Calculated properties

Formula  Symmetry  System  Method  Result  experimental value
cubic dicalcium stannide  Fm-3m  -1% uniaxial strain along [001]  r²SCAN  density 3.086 g cm⁻³; mean distance to the closest neighbouring atom 3.263 Å; shortest Ca–X distance (X in the first shell) 3.263 Å; longest Ca bond length in the first coordination shell 3.263 Å; average strain perpendicular to the loading direction 0.179 %  unstrained Ca2Sn (Pnma): density = 3.47 g/cm³ (single crystal, 273 K)
hexagonal rubidium bromide (RbBr)  P6_3/mmc  -  r²SCAN  density 3.311 g cm⁻³; mean distance to the closest neighbouring atom 3.467 Å; lattice constant a 4.754 Å; c-axis length 8.477 Å; average bond length from Rb to its 6 closest atoms 3.467 Å  RbBr (rock salt, Fm-3m): density = 3.359 g/cm³ (single crystal, 295 K, X-ray density)
hexagonal DyAu3Ga2  P6/mmm  -  GGA-PBEsol  density 12.89 g cm⁻³; mean distance to the closest neighbouring atom 2.741 Å; lattice constant a 5.673 Å; c-axis length 4.127 Å; mean Au-site bond distance (CN = 8) 2.735 Å  -
orthorhombic nickel monosilicide (NiSi)  Immm  -  GGA-PBEsol  density 5.907 g cm⁻³; mean distance to the closest neighbouring atom 2.330 Å; lattice constant a 3.027 Å; lattice parameter b 4.956 Å; c-axis length 6.505 Å; mean Ni-site bond distance (CN = 6) 2.340 Å  NiSi (B31 (MnP type), Pnma): density = 5.86 g/cm³
SrCa3N2Br2  Pm  -  GGA-PBEsol  density 3.928 g cm⁻³; mean distance to the closest neighbouring atom 2.607 Å; lattice constant a 6.453 Å; lattice parameter b 3.724 Å; c-axis length 7.288 Å; cell angle beta (conventional cell) 107.2 degrees  -
HfFe4Au  F-43m  -  r²SCAN  density 11.88 g cm⁻³; mean distance to the closest neighbouring atom 2.584 Å; lattice constant a 6.944 Å; mean Hf-site bond distance (CN = 16) 2.909 Å  -
orthorhombic HfTaV  Imma  -  r²SCAN  density 12.61 g cm⁻³; mean distance to the closest neighbouring atom 2.763 Å; lattice constant a 5.340 Å; lattice parameter b 5.590 Å; c-axis length 7.244 Å; mean V-site bond distance (CN = 6) 2.656 Å  -
cubic HfFe5  F-43m  +3.6% uniaxial strain along [110]  r²SCAN  density 9.340 g cm⁻³; mean distance to the closest neighbouring atom 2.537 Å; shortest Fe–X distance (X in the first shell) 2.402 Å; longest Fe bond length in the first coordination shell 3.014 Å; average strain perpendicular to the loading direction -0.871 %  -
triclinic ordered Si0.5Ge1.5N2O  P1  -  r²SCAN  density 4.179 g cm⁻³; mean distance to the closest neighbouring atom 1.728 Å; lattice constant a 5.052 Å; lattice parameter b 5.417 Å; c-axis length 5.423 Å; average bond length from Si to its 4 closest atoms 1.703 Å  -
LiNaNb2Se6  Pmm2  -  GGA-PBEsol  density 4.227 g cm⁻³; mean distance to the closest neighbouring atom 2.521 Å; lattice constant a 4.939 Å; lattice parameter b 9.580 Å; c-axis length 5.725 Å; mean radius of the first coordination shell around the selenium site 2.533 Å  -
monoclinic La4PAsBiSb  P2/m  -  r²SCAN  density 6.378 g cm⁻³; mean distance to the closest neighbouring atom 3.134 Å; lattice constant a 7.774 Å; lattice parameter b 4.488 Å; c-axis length 7.844 Å; cell angle beta (conventional cell) 109.3 degrees  -
HfNiGe  Pnma  -  r²SCAN  density 11.38 g cm⁻³; mean distance to the closest neighbouring atom 2.502 Å; lattice constant a 6.480 Å; lattice parameter b 3.845 Å; c-axis length 7.259 Å; mean Hf-site bond distance (CN = 11) 2.852 Å  a = 6.5, b = 3.81, c = 7.29 Å (quoted from experiment, on the paper's own axes)
monoclinic palladium diphosphide (PdP2)  C2/c  -  r²SCAN  density 5.538 g cm⁻³; mean distance to the closest neighbouring atom 2.254 Å; lattice constant a 6.891 Å; lattice parameter b 5.859 Å; c-axis length 5.881 Å; cell angle beta (conventional cell) 121.7 degrees  density = 5.631 g/cm³ (NiP2 type, calculated from the unit cell)
rhombohedral Bi3Sb3WO12  R3  -  r²SCAN  density 7.538 g cm⁻³; mean distance to the closest neighbouring atom 2.002 Å; lattice constant a 10.60 Å; c-axis length 9.290 Å; average bond length from Bi to its 7 closest atoms 2.575 Å; average bond length from Sb to its 7 closest atoms 2.566 Å  -
trigonal SrMgAu2Si2  P-3m1  -  r²SCAN  density 7.660 g cm⁻³; mean distance to the closest neighbouring atom 2.703 Å; lattice constant a 4.339 Å; c-axis length 7.472 Å; mean Si-site bond distance (CN = 7) 2.771 Å  -
rhombohedral Sr2Au3Pb  R-3m  -  r²SCAN  density 10.78 g cm⁻³; mean distance to the closest neighbouring atom 3.146 Å; lattice constant a 5.978 Å; c-axis length 14.53 Å; mean Pb-site bond distance (CN = 6) 2.974 Å  -
monoclinic ordered Cd0.25Hg0.5Zn0.25Te  Pm  -  r²SCAN  density 6.732 g cm⁻³; mean distance to the closest neighbouring atom 2.747 Å; lattice constant a 7.492 Å; lattice parameter b 4.547 Å; c-axis length 7.888 Å; cell angle beta (conventional cell) 90.04 degrees  -
orthorhombic La2AlPb  Amm2  -  r²SCAN  density 6.686 g cm⁻³; mean distance to the closest neighbouring atom 3.117 Å; lattice constant a 4.419 Å; lattice parameter b 4.808 Å; c-axis length 11.97 Å; mean Pb-site bond distance (CN = 2) 2.889 Å  -
AuBiOSe  Cmme  -  r²SCAN  density 10.59 g cm⁻³; mean distance to the closest neighbouring atom 2.435 Å; lattice constant a 5.657 Å; lattice parameter b 5.702 Å; c-axis length 9.739 Å; mean Se-site bond distance (CN = 2) 2.516 Å  -
cubic V3RuN  Pm-3m  -  GGA-PBEsol  density 7.676 g cm⁻³; mean distance to the closest neighbouring atom 2.095 Å; lattice constant a 3.870 Å; mean Ru-site bond distance (CN = 12) 2.736 Å  -
tetragonal Ba2SrNP  P4/mmm  -  r²SCAN  density 4.599 g cm⁻³; mean distance to the closest neighbouring atom 2.833 Å; lattice constant a 5.374 Å; c-axis length 5.091 Å; mean P-site bond distance (CN = 12) 3.734 Å  -
rhombohedral Cd3Mg4S6Se  R3m  -  r²SCAN  density 3.442 g cm⁻³; mean distance to the closest neighbouring atom 2.481 Å; lattice constant a 4.099 Å; c-axis length 70.22 Å; mean Mg-site bond distance (CN = 4) 2.490 Å  -
rhombohedral SrAlB2O6  R-3  -  r²SCAN  density 3.556 g cm⁻³; mean distance to the closest neighbouring atom 1.542 Å; lattice constant a 4.883 Å; c-axis length 15.76 Å; mean Al-site bond distance (CN = 6) 1.882 Å  -
ZrTaTi2Ge2  P4mm  -  r²SCAN  density 8.323 g cm⁻³; mean distance to the closest neighbouring atom 2.681 Å; lattice constant a 3.722 Å; c-axis length 7.391 Å; mean Ti-site bond distance (CN = 8) 2.653 Å  -
Cs2SI3ClBr2  Fmm2  -  r²SCAN  density 4.187 g cm⁻³; mean distance to the closest neighbouring atom 2.873 Å; lattice constant a 10.80 Å; lattice parameter b 11.34 Å; c-axis length 11.31 Å; mean nearest-neighbour (NN) separation for chlorine 2.413 Å  -
rhombohedral Zr2CP  R-3m  -  GGA-PBEsol  density 6.130 g cm⁻³; mean distance to the closest neighbouring atom 2.424 Å; lattice constant a 3.447 Å; c-axis length 17.80 Å; mean P-site bond distance (CN = 6) 2.618 Å  -
orthorhombic Be3HgS4  Cmmm  -  GGA-PBEsol  density 5.145 g cm⁻³; mean distance to the closest neighbouring atom 2.347 Å; lattice constant a 6.963 Å; lattice parameter b 9.730 Å; c-axis length 3.391 Å; mean Be-site bond distance (CN = 6) 2.381 Å  -
B20 MnSi  P213  +0.75% biaxial strain in the (001) plane  r²SCAN  density 5.768 g cm⁻³; mean distance to the closest neighbouring atom 2.326 Å; shortest Si–X distance (X in the first shell) 2.326 Å; longest Si bond length in the first coordination shell 2.837 Å; strain perpendicular to the (001) plane -0.424 %  unstrained MnSi (cubic, P213): density = 5.9 g/cm³
rhombohedral Ge2Bi2Se5  R3m  -  r2SCAN+rVV10  density 6.641 g cm⁻³; mean distance to the closest neighbouring atom 2.768 Å; lattice constant a 4.017 Å; c-axis length 51.43 Å; mean radius of the first coordination shell around the selenium site 2.893 Å  -
rocksalt gallium monophosphide  Fm-3m  -  r²SCAN  density 4.983 g cm⁻³; mean distance to the closest neighbouring atom 2.560 Å; lattice constant a 5.120 Å; mean Ga-site bond distance (CN = 6) 2.560 Å  GaP (F-43m): density = 4.1297 g/cm³ (single crystal, 300 K)
tetragonal LiLuOS  P4/nmm  -  r²SCAN  density 6.361 g cm⁻³; mean distance to the closest neighbouring atom 2.291 Å; lattice constant a 3.762 Å; c-axis length 8.483 Å; mean Lu-site bond distance (CN = 4) 2.184 Å  -
trigonal HfSnS4  P-3m1  2 + 2 superlattice  r2SCAN+D3(BJ)  density 5.191 g cm⁻³; mean distance to the closest neighbouring atom 2.554 Å; lattice constant a 3.644 Å; c-axis length 23.67 Å; average bond length from Hf to its 6 closest atoms 2.544 Å; average bond length from Sn to its 6 closest atoms 2.565 Å  -